Calculated properties

DFT (r2SCAN) run on Cu3Au-type PtNi3, neutral interstitial C atom (C_i), 32-atom cell, Ni-rich (remark: doubtful: it includes the strain energy of another functional's geometry) finished: formation energy E_f = 0.71 eV
SevenNet-0 (machine-learned potential) run on epsilon-TaN (P-62m), neutral vacancy on the Ta sublattice (V_Ta) (6-fold site), 36-atom cell, N-rich finished: formation energy E_f = 0.49 eV
DFT (PBE) run on Ti2AlN MAX phase, S atom occupying a N lattice site (S_N), 1 in 8 finished: average DOS within approximately ±0.4 eV of the Fermi level = 0.457 states/eV per atom
PBEsol+D3(BJ) run on Sn2S2SeTe (P3m1), Bi atom occupying a Sn lattice site (Bi_Sn) (next to 3 Se and 3 Te), under -0.75% of biaxial strain in the (0001) plane (on the ordered crystal's own axes), 12.5% Bi finished: average DOS within approximately ±0.4 eV of the Fermi level = 0.305 states/eV per atom
DFT (PBEsol) run on HfZr2N3 (I4/mmm) finished: lattice parameter a = 3.207 angstrom, cell parameter along the c axis = 13.61 angstrom, crystal density = 9.562 g/cm^3, nearest-neighbor distance averaged over all atoms = 2.239 angstrom, smallest interatomic separation = 2.209 angstrom
r2SCAN+D3(BJ) run on SnSSe (P2/m), P atom occupying a Se lattice site (P_Se), 1 in 8 finished: lattice parameter a = 5.956 angstrom, lattice constant b = 3.764 angstrom, cell parameter along the c axis = 6.503 angstrom, mean distance between the dopant and its 3 nearest neighbours = 2.583 angstrom, per-atom volume change ΔV/V_0 = -1.659 %
DFT (r2SCAN) run on BaCd2P2(11-20) (P-3m1), 4.5 Å film finished: nearest-neighbor distance averaged over all atoms = 2.680 angstrom, distance between the top and bottom atomic planes of the slab = 2.219 angstrom, smallest interatomic separation = 2.550 angstrom
SevenNet-l3i5+D3(BJ) (machine-learned potential) run on Al3InP2O10 (P1) finished: polycrystalline transverse sound velocity = 4.086 km/s, θ_D from elastic constants = 616.6 K
PET-OMat-S (machine-learned potential) run on Sc2Se2Te, Bi substituting for Te in a sheet, 1 in 7 finished: ΔE_sub = 1.81 eV
PBE+D3(BJ) run on wurtzite ZnO (P63mc) finished: atomic volume = 12.2 Å³/atom [experiment: volume = 11.90 Å³/atom (298 K, diffraction)]
PBE+D3(BJ) run on ordered InSe0.5S0.5 (R3m) finished: min. optical phonon freq. at Γ (imag. as negative) = 41.70 1/cm
PW91 run on InCu3O2 (R-3m), Mn atom occupying an In lattice site (Mn_In), 1 in 4 (remark: doubtful: it includes the strain energy of another functional's geometry) finished: ΔE_sub = -0.04 eV
DFT (PBE) run on Li2CPN (Fmm2) (remark: doubtful: it includes the strain energy of another functional's geometry) finished: mixing enthalpy with respect to I4/mmm Li2CN2 and I4/mmm Li2CP2 = 60.75 meV atom⁻¹
SCAN run on RbAsO2 (Pbcm) (remark: doubtful: it includes the strain energy of another functional's geometry) finished: heat of formation = -1.71 eV/atom
revPBE+D3(BJ) run on GaAlNP (P3m1), Pb atom occupying an Al lattice site (Pb_Al) (3-fold site), 1 in 8 (remark: doubtful) finished: total spin magnetic moment of the cell = 0.000 μ_B, maximum local spin moment = 0.000 μ_B
PET-OMat-S (machine-learned potential) run on GaAlN2 (R-3m) finished: atomic volume = 9.1 Å³/atom
HSE06@PBE run on rock-salt LiCl(110) (Fm-3m), 20.0 Å film finished: theoretical energy band gap = 6.43 eV [experiment: bulk LiCl (rock salt, Fm-3m): band gap = 9.4 eV (mostly low-temperature values)]
DFT (PBE) run on CoFe(010) (Cmme), 8.1 Å film finished: theoretical energy band gap = 0.00 eV [experiment: bulk CoFe (phase not stated): band gap = 0 eV (metallic, no gap)]
HSE06@PBE run on Ga2AlAs3 (Cmc21), (010) surface, 10.4 Å film finished: theoretical minimum direct band gap = 1.900 eV
PBEsol+D3(BJ) run on Sn2GeSi3N8 (Pm), C atom occupying a N lattice site (C_N) (site 6 of 8), 6.25% C finished: theoretical widest gap in the density of states around E_F = 0.869 eV, theoretical gap between the highest occupied and lowest unoccupied levels = 0.525 eV
DFT (PBE) run on CaMgF4 (Cmmm), Sb atom occupying a Mg lattice site (Sb_Mg), 1 in 4 finished: ΔE_sub = 5.81 eV
DFT (PBEsol) run on HfMoSi (Pnma) finished: average DOS within approximately ±0.4 eV of the Fermi level = 0.433 states/eV per atom
DFT (PBEsol) run on Na3AlP2 (C2/c), As atom occupying a P lattice site (As_P), 1 in 8 finished: lattice parameter a = 9.064 angstrom, lattice constant b = 13.22 angstrom, cell parameter along the c axis = 6.032 angstrom, mean distance between the dopant and its 2 nearest neighbours = 2.517 angstrom, per-atom volume change ΔV/V_0 = 1.003 %
DFT (PBEsol) run on InGaAlP3(010) (Imm2), 4.0 Å film finished: theoretical energy band gap = 1.66 eV
DFT (r2SCAN) run on AlSc4N5 (I4/m), (100) surface, 13.9 Å film finished: surface formation energy = 1.82 J/m²
DFT (PBE) run on Sr4MgZnB4O12 (C2/m) finished: shear modulus (VRH average) = 46.93 GPa, Young's modulus (Voigt–Reuss–Hill average) = 120.9 GPa, maximum zone-centre phonon frequency ω_max of the modelled cell = 1303 1/cm, mixing enthalpy with respect to C2/m Sr2MgB2O6 and C2/m Sr2ZnB2O6 = 1.125 meV atom⁻¹, isotropic Poisson ratio (VRH) = 0.288, polycrystalline longitudinal elastic wave velocity v_l = 6.039 km/s
PBE+D3 run on Al3GaTe2SeS, sheet (remark: doubtful: it includes the strain energy of another functional's geometry) finished: heat of formation = -0.50 eV/atom
DFT (PBE) run on ordered GaSe0.5S0.5, neutral vacancy on the Se sublattice (V_Se) in a sheet, 48-atom cell finished: IP = 5.52 eV
MACE-MPA-0 (machine-learned potential) run on HfPdSi(010) (Pnma), 3.9 Å film finished: surface formation energy = 1.99 J/m²
HSE06@PBE run on ZnTe(110), 8.7 Å film finished: IP = 5.69 eV [experiment: ionisation energy = 5.75 eV ((110) face)]
DFT (r2SCAN) run on D019 Mg3Sn finished: lattice parameter a = 6.288 angstrom, cell parameter along the c axis = 5.179 angstrom
SevenNet-0 (machine-learned potential) run on Mn2NiZn (P4/mmm), (110) surface, 6.1 Å film finished: surface formation energy = 1.42 J/m²